Simulation summary

DFT (PBEsol) predicts that Al3 Fe5 (Cmmm) has a volume of 11.1 Å³ per atom. Experiment gives K1 Na1 O2 Zn1 (P21/c) a volume of 15.13 Å³/atom (diffraction). DFT (PBEsol) gives K1 Na1 O2 Zn1 (C2/c) a volume of 14.9 Å³ per atom. PET-MAD-S 1.6+D3(BJ) (machine-learned potential) gives Cs1 Hg2 Se3 Te1 Tl1 (P1) a volume of 35.8 Å³ per atom. Stillinger-Weber (force field) gives Cd5 S3 Te2 (Imm2) a volume of 28.2 Å³ per atom. r2SCAN meta-GGA gives Cu2 Ge1 S2 Te2 Zn1 (P1) a volume of 22.5 Å³ per atom. DFT (PBEsol) predicts that Ag3 Al1 Cu12 (Immm) (remark: doubtful: it relaxed to a cell whose proportions differ from the given one's by over 8%) has a volume of 12.6 Å³ per atom. AM05 gives U2Co3Ge (P63/mmc) (remark: doubtful) a volume of 13.9 Å³ per atom. PET-OMAD-S (machine-learned potential) predicts that LaPdSb2 (P4/nmm) has a volume of 24.7 Å³ per atom. r2SCAN meta-GGA predicts that ZnHfN2 (Fdd2) has a volume of 13.4 Å³ per atom. PET-OMAD-S (machine-learned potential) gives C2 Ge5 Si3 (Imm2) a volume of 16.9 Å³ per atom. PET-OMAD-S (machine-learned potential) gives Al2 Ga3 P6 Sc1 (C222) a volume of 21.2 Å³ per atom. Measurements on Se1 Zn1 (F-43m) find a volume of 22.55 Å³/atom (diffraction). PET-OMAD-S (machine-learned potential) gives Se1 Zn1 (Pmmn) a volume of 24.4 Å³ per atom.